First-principles data

Crystal & Symmetry & Case & Theory & Remark & Result & experiment \\
\hline
cubic perovskite BaZrO3 & - & - & PBE+U & doubtful & directional harmonic mean hole mass ⟨1/m_h*⟩⁻¹ 1.206 m_0 & - \\
BiSbSe2Te & - & isolated sheet & r²SCAN+D3(BJ) & - & electron affinity (EA) 4.65 eV & - \\
PtO2 & - & isolated sheet, 2L, θ = 0°, O aligned over a deeper O atom & HSE06@PBE & - & electron affinity (EA) 5.11 eV & - \\
AgSn & R-3m & - & PBE & - & average DOS within approximately ±0.4 eV of the Fermi level 0.317 states/eV per atom & - \\
Zn2GeSe2S2 & Fmm2 & superlattice period 1 + 1 & PW91 & doubtful & CBM effective mass 0.46 m_0 & - \\
PtSSe & - & isolated sheet, double layer, interlayer rotation 180°, Se at the S top site & HSE06 & doubtful & electron affinity (EA) 5.26 eV & - \\
HgPbMg2Se4 & P3m1 & 3 + 3 superlattice & PET-OMAD-S (machine-learned potential) & - & heat of formation -0.70 eV per atom & - \\
GaSe & - & isolated sheet, bilayer, 180° twist, Se on top of Se & LDA & - & electron affinity (EA) 4.34 eV & - \\
NbW2CrAsP & Pm & superlattice period 2 + 2 & rev-vdW-DF2 & - & average DOS within approximately ±0.4 eV of the Fermi level 0.569 states/eV per atom & - \\
Ca2PbSn5 & Pmmm & - & PET-OMat-S (machine-learned potential) & - & heat of formation -0.37 eV per atom & - \\
MoWRu4Co2 & P-6m2 & superlattice period 1 + 1 & PBE & - & mass density 12.11 g/cm^3; mean nearest-neighbor separation 2.609 Å; cell length a 2.733 Å; cell parameter along the c axis 17.00 Å; average distance from Mo to its 12 nearest neighbors 2.725 Å; average distance from W to its 12 nearest neighbors 2.733 Å & - \\
Ta2VN3 & P-6 & - & SevenNet-0 (machine-learned potential) & - & elastic constant C44 73.08 GPa; maximum phonon frequency at Γ (simulation cell) 571.6 cm⁻¹ & - \\
Ta2W2CN & P2/m & - & r2SCAN & - & cell length a 4.766 Å; unit-cell parameter b 3.066 Å; cell parameter along the c axis 5.332 Å; mass density 16.10 g/cm^3; mean nearest-neighbor separation 2.137 Å; conventional unit cell angle β 90.10 deg & - \\
K2PtS2 & Immm & - & LDA & - & heat of formation -1.07 eV per atom & - \\
WSSe & - & sheet, two layers, parallel, S over Se & LDA & doubtful & ionisation energy 4.72 eV & - \\
CsSnClIBr & P4/mmm & superlattice period 2 + 2 & PBE & - & heat of formation -1.27 eV per atom & - \\
VS2 & - & isolated sheet, bilayer, 180° twist, S on top of S & PBE+D3(BJ) & - & cell length a 3.133 Å; mean nearest-neighbor separation 2.333 Å; vertical distance between the top and bottom atoms 9.193 Å; interlayer separation d (center to center) 6.233 Å & - \\
Cd2MgZnO4 & P-4m2 & 1 + 1 superlattice & BLYP & - & directional harmonic mean hole mass ⟨1/m_h*⟩⁻¹ 0.436 m_0 & - \\
B2TaNbO8 & I-4m2 & superlattice period 1 + 1 & RPBE & doubtful: it includes the strain energy of another functional's geometry & heat of formation -2.42 eV per atom & - \\
L10 NiPd & P4/mmm & 1 + 1 superlattice & PBEsol & - & mass density 10.88 g/cm^3; mean nearest-neighbor separation 2.589 Å; cell length a 2.663 Å; cell parameter along the c axis 3.553 Å; average distance from Ni to its 12 nearest neighbors 2.614 Å; average distance from Pd to its 12 nearest neighbors 2.614 Å & - \\
PbI2 & - & isolated sheet, bilayer, one layer rotated by 180°, I over deeper-lying I & HSE03 & - & ionisation energy 6.66 eV & - \\
In2GaAlSb2As2 & Pm & superlattice period 1 + 1 & PBE+D3(BJ) & doubtful: it includes the strain energy of another functional's geometry & heat of formation -0.12 eV per atom & - \\
CrNF & Cmmm & - & MS2 & - & magnetic moment per atom 0.67 μB per atom & - \\
SbBiSeTe2 & - & isolated sheet, 2L, parallel, top-layer Te over bottom-layer Se & PBE+D3 & doubtful & electron affinity (EA) 4.62 eV & - \\
W2N & R-3m & - & LDA & - & heat of formation -0.37 eV per atom & W2N (Fm-3m): formation enthalpy -17 kcal/mol (298 K) \\
InS & - & isolated sheet, bilayer, 180° twist, S on top of S & HSE06@PBE & - & ionisation energy 6.70 eV & - \\
Hf2ZrSnH8 & R-3m & superlattice period 1 + 1 & r²SCAN+SOC & - & average DOS within approximately ±0.4 eV of the Fermi level 0.244 states/eV per atom & - \\
CdHgZn2S2Se2 & P3m1 & superlattice period 1 + 1 & r2SCAN & - & mass density 5.708 g/cm^3; mean nearest-neighbor separation 2.419 Å; cell length a 4.080 Å; cell parameter along the c axis 13.44 Å; average distance from Hg to its 4 nearest neighbors 2.576 Å; average distance from Cd to its 4 nearest neighbors 2.561 Å & - \\
MoTe2 & - & isolated sheet & LDA & - & heat of formation -0.26 eV per atom & - \\
AlInGaP2As & Pmm2 & superlattice period 2 + 2 & MS2 & - & CBM effective mass 0.23 m_0 & - \\
AlSb & F-43m & - & PBEsol & - & average volume per atom 30.2 Å³ per atom & volume 28.86 Å³/atom (diffraction) \\
InGaSbBi & R3m & superlattice period 1 + 1 & PBE+D3 & - & average DOS within approximately ±0.4 eV of the Fermi level 0.123 states/eV per atom & - \\